DFT results

GaN: GaN with 4 H added, structure 74d8e1
functional: our DFT code (PBEsol)
E − E_initial: -4.01 eV

hexagonal SrRu6P4 [P-6m2, #187], (20-21) slab
functional: PET-MAD
N2 dissociation TS energy from a machine-learning potential on structures it optimized: -0.25 eV
MLIP molecular adsorption energy of N2 (MLIP-relaxed structures): -1.27 eV
N2 dissociation final-state energy EFS (adjacent fragments, ML potential energies and geometries): -1.34 eV

W2N3 [P63/mmc], (0001) surface
functional: r2SCAN
workfunction: 7.16 eV

orthorhombic Mo2CuAl5H [Pmm2, #25]
functional: r2SCAN
magnetic moment: 0.00 μB per atom

Nb5AlSn3 [P63/mcm], interstitial O
functional: r2SCAN
Eb of one added O atom: 1.48 eV
effective volume of one added oxygen atom: 12.9 Å3
change in total magnetic moment of the cell on adding one O atom: 0.00 μB

TlYO2(NO3)2 [P2/c]
functional: G0W0 from r2SCAN
calculated Eg (G0W0): 3.26 eV

Hf in OFF-type silica with 2 Ge
functional: our DFT code (PBE-D3)
BE of CH3CN: 96.4 kJ/mol
density: 1.84 g/cm3
PLD: 6.0 angstrom

fcc ruthenium monohydride
functional: r2SCAN+rVV10
atomic volume: 7.8 Å³ per atom

trigonal Y2HgSe4 [P-3m1, #164]
functional: r2SCAN+rVV10
magnetic moment: 0.00 μB per atom

Tm3B2N4 [Immm]
functional: r2SCAN
formation enthalpy: -1.68 eV per atom

D019 lanthanum trialuminide
functional: r2SCAN
formation enthalpy: -0.48 eV per atom
experimental value: formation enthalpy = -176 kJ/mol (powder, direct calorimetry)

hexagonal LiZr2Te3 [P63/mmc, #194], (0001) slab
functional: r2SCAN+rVV10
workfunction: 2.81 eV

rhombohedral KSb(BO3)2 [R-3, #148]
functional: r2SCAN
magnetic moment: 0.00 μB per atom

tetragonal ZnBeS2 [I-42d, #122], S-site P
functional: the study of a defect in HSE06 (on r2SCAN+rVV10's structures)
HSE06 donor charge transition level below the conduction band minimum: 3.19 eV
defect acceptor charge transition level (CTL) relative to EV from the HSE06 hybrid functional: 1.17 eV
HSE06 depth of the defect's deepest level from the nearer band edge: 1.17 eV

Be-doped (10^19.5 cm⁻³) GaAs alloyed with 40% AlAs and grown at 900 °C with an anion share of 0.55
functional: our DFT code (r2SCAN)
log10 of the solid solubility limit in atoms/cm³: 20.44
supersaturation in energy terms: -0.478 eV

monoclinic ScZrPo2Te2 [P2/m, #10]
functional: r2SCAN+rVV10
calculated band-gap energy: 0.00 eV

tetragonal CsMgPt5Bi2 [P4/mmm, #123]
functional: r2SCAN+rVV10
density: 12.52 g/cm3
formation energy ΔEcp relative to the most competing phases: -6 meV/atom
cohesive energy Ec: 4.73 eV per atom
density of states at the Fermi level: 0.49 per eV per atom

tetragonal LaCuC [P42/mmc, #131], compare: mixture
functional: LDA
DFT-LDA atomic volume: 17.03 Å³ per atom
E_f (LDA): -0.024 eV per atom

monoclinic TiSe3 (titanium triselenide) [P21/m, #11]
functional: vdW-DF-cx
energy of exfoliation: 26.1 meV/Å^2

GaAs with 1×10¹³ cm⁻³ Si at +0.3% strain
functional: VASP (r2SCAN)
binding energy (BE): 25.6 meV
r_rms: 3.83 nm
dopant freeze-out temperature: 33.3 K

rhombohedral MgAl2Se4 [R-3m, #166], (0001) slab
functional: r2SCAN+rVV10
ionisation potential from a semi-local functional: 5.22 eV
CBM depth below vacuum (semi-local functional): 3.30 eV

YNb3O3 [Pm-3m]
functional: r2SCAN
atomic volume: 12.9 Å³ per atom

monoclinic OsZn2H6 [P21/c, #14]
functional: r2SCAN
density: 6.95 g/cm3
cohesive energy Ec: 2.82 eV per atom

V2AlB5 [R-3m]
functional: r2SCAN
magnetic moment: 0.00 μB per atom

tetragonal CuGaCl4 [P-42c, #112]
functional: r2SCAN
atomic volume: 53.9 Å³ per atom

rhombohedral Ba4Pd9Ag4 [R-3m, #166]
functional: r2SCAN
density: 8.67 g/cm3
formation energy ΔEcp relative to the most competing phases: 48 meV/atom
cohesive energy Ec: 3.75 eV per atom
density of states at the Fermi level: 0.28 per eV per atom

hole in zircon-type HfSiO4 under strains of 0% and −3%
functional: VASP (tuned hybrid, single points)
EST: 0.417 eV
polaron hopping barrier: 0.286 eV
optical depth of the trap: 1.98 eV

trigonal BaMg2I6 [P-31m, #162]
functional: DD-RSH-CAM with spin-orbit coupling
calculated bandgap difference (lowest direct − fundamental, DD-RSH-CAM): 0.00 eV

Y3PdAg2In3 [P-62m]
functional: r2SCAN
density: 7.60 g/cm3
formation energy ΔEcp relative to the most competing phases: 1 meV/atom
cohesive energy Ec: 3.91 eV per atom
density of states at the Fermi level: 0.48 per eV per atom

MoSe2, doped with 10^17.6 cm⁻³ Nb, grown at 1100 °C with anion share 0.85
functional: VASP (PBEsol)
log₁₀ of the hole density in cm⁻³: 17.42
EA − EV: 0.0840 eV
log10 of the solid solubility limit in atoms/cm³: 21.09
supersaturation in energy terms: -1.48 eV

Rh2TlSi [Pmmn]
functional: r2SCAN
atomic volume: 17.0 Å³ per atom

rhombohedral BaPt3 [R-3m, #166], (0001) slab, another cut of the same face
functional: r2SCAN
specific surface energy: 1.00 J/m2